Computed values

PET-OMAD-S (machine-learned potential) predicts that Al1 B8 Hf2 Ta1 (P6/mmm) (remark: without LO-TO splitting) has a highest zone-center phonon frequency of 863 cm-1.
PET-OMat-S (machine-learned potential) predicts that Al3 As2 N1 (P3m1) (remark: without LO-TO splitting) has a highest zone-center phonon frequency of 684 cm-1.
DFT-r2SCAN gives Y2CN2O2 (P-3m1) (-3% biaxial strain in the (0001) plane) (remark: without LO-TO splitting) a highest zone-center phonon frequency of 2189 cm-1.
PET-OMat-S (machine-learned potential) predicts that Al1 B4 P5 (R3m) (remark: without LO-TO splitting) has a highest zone-center phonon frequency of 780 cm-1.
DFT-PBEsol predicts that GeO2 (germanium(IV) oxide) (Pna2_1) (remark: without LO-TO splitting) has a highest zone-center phonon frequency of 910 cm-1. Measurements on GeO2 (rutile, P42/mnm) find a highest zone-centre phonon of 870 cm⁻¹ (single crystal, nonpolarized backscattering Raman).
DFT-r2SCAN gives BaSnF6 (Fm-3m) (+0.8% biaxial strain in the (001) plane) (remark: without LO-TO splitting) a highest zone-center phonon frequency of 594 cm-1.
MACE-MPA-0+D3(BJ) (machine-learned potential) predicts that MgHgZn2O4 (P3m1) (remark: without LO-TO splitting) has a highest zone-center phonon frequency of 564 cm-1.
PET-MAD-S 1.6 (machine-learned potential) predicts that Al1 As1 In3 N2 P1 (P1) (-3% [001] uniaxial strain, lateral dimensions fixed) (remark: without LO-TO splitting) has a highest zone-center phonon frequency of 674 cm-1.
SevenNet-0 (machine-learned potential) predicts that Al1 Hf4 (I4/m) (remark: without LO-TO splitting) has a highest zone-center phonon frequency of 223 cm-1.
DFT-r2SCAN predicts that double perovskite NaLa2TaO6 (remark: without LO-TO splitting) has a highest zone-center phonon frequency of 737 cm-1.
DFT-r2SCAN gives Al2 Ga2 In1 N5 (Imm2) (remark: without LO-TO splitting) a highest zone-center phonon frequency of 768 cm-1.
DFT-HSE06 gives Ba2GeS4 (P21/m) (remark: without LO-TO splitting) a highest zone-center phonon frequency of 412 cm-1.
MACE-MPA-0 (machine-learned potential) predicts that Ge1 Se3 Sn2 (P3m1) (biaxially strained by +1.6% in the (11-20) plane) (remark: without LO-TO splitting) has a highest zone-center phonon frequency of 169 cm-1.
rigid-ion Morse (force field) gives HP-clinoenstatite magnesium metasilicate (at p = 8 GPa) (remark: without LO-TO splitting) a highest zone-center phonon frequency of 972 cm-1. Experiment gives MgSiO3 (R-3) at ambient pressure a highest zone-centre phonon of 802 cm⁻¹ (powder, 293 K, Raman spectroscopy).
DFT-PBEsol gives Al1 In1 O3 (R3m) (remark: without LO-TO splitting) a highest zone-center phonon frequency of 647 cm-1.
r2SCAN+D4 predicts that PNO (I212121) (-1.6% uniaxial strain along [100]) (remark: without LO-TO splitting) has a highest zone-center phonon frequency of 1273 cm-1.